Calculated properties

As measured, SbI3 (R-3) has a band gap of 2.1 eV (single crystal, 295 K, optical absorption). rhombohedral antimony triiodide (R-3, no. 148) was studied in PBE+D3(BJ), where its theoretical energy band gap equals 2.01 eV.
A substitutional silver impurity at the platinum site (Ag_Pt) (6-fold site) in Pt5Ba (P6/mmm, no. 191) (10% Ag doping) was studied in SCAN (remark: doubtful: the average over energy may be far from the value at the Fermi level itself, and can even change the other way), where its mean density of states in a window of roughly ±0.4 eV centred on EF equals 0.557 states/eV per atom.
A 2D sheet of Ga3InS4 was studied in DFT-r2SCAN, where its max. Γ phonon freq. (computed cell) equals 361.0 cm⁻¹ and its E_mix (reference: GaS and InS sheets of the same type) equals 21.28 meV atom⁻¹.
Within PBEsol+D3(BJ), a 2D sheet of Ga5InSe3S3 (remark: doubtful: it includes the strain energy of another functional's geometry) is found to have an E_mix (reference: In2SeS and Ga2SeS sheets of the same type) of 9.073 meV atom⁻¹.
Within MEAM (force field), the (100) surface of PdNi3 (Pmmn) (8.3 Å film) is found to have a specific surface energy of 1.49 J m-2.
Within PET-MAD-S 1.6+D3(BJ) (machine-learned potential), a neutral interstitial hydrogen atom (H_i) in SiGe7 (Cmm2, no. 35) (Si-rich chemical potentials, 32 atoms per supercell, biaxial ε∥ = -1% in (110)) is found to have an E_f of 1.25 eV.
Within DFT-PBE, Si2GeSn(11-20) surface (R3m, no. 160) (d_slab = 8.2 Å, hydrogen termination) is found to have an E_vac − E_VBM of 4.60 eV.
A substitutional aluminum impurity at the mercury site (Al_Hg) (site 1 of 2) in Hg4MgTe5 (F222, no. 22) (1/12 substitution) was studied in DFT-r2SCAN (remark: doubtful: it includes the strain energy of another functional's geometry), where its ΔE_sub equals -0.16 eV.
A substitutional hafnium impurity at the tantalum site (Hf_Ta) in Nb2TaTiC2 (P3m1, no. 156) (1/4 substitution) was studied in PET-MAD-S 1.6 (machine-learned potential), where its ΔE_sub equals -0.06 eV.
In the lab, bulk ZnSnAs2 (I-42d) shows a band gap of 0.73 eV. Within DFT-HSE06, chalcopyrite zinc tin arsenide(110) surface (thickness t = 10.3 Å) is found to have a theoretical energy band gap of 0.92 eV.
The (10-10) surface of LaScO3 (P63/mmc) (12.9 Å film) was studied in DFT-PBEsol, where its specific surface energy equals 0.73 J m-2.
Within revPBE, a neutral tin-on-manganese antisite (Sn_Mn) in ilmenite-type manganese metastannate (R-3, no. 148) (40-atom supercell) is found to have a M_tot per cell of 5 μB and a max. atomic spin moment ms of 4.548 μB.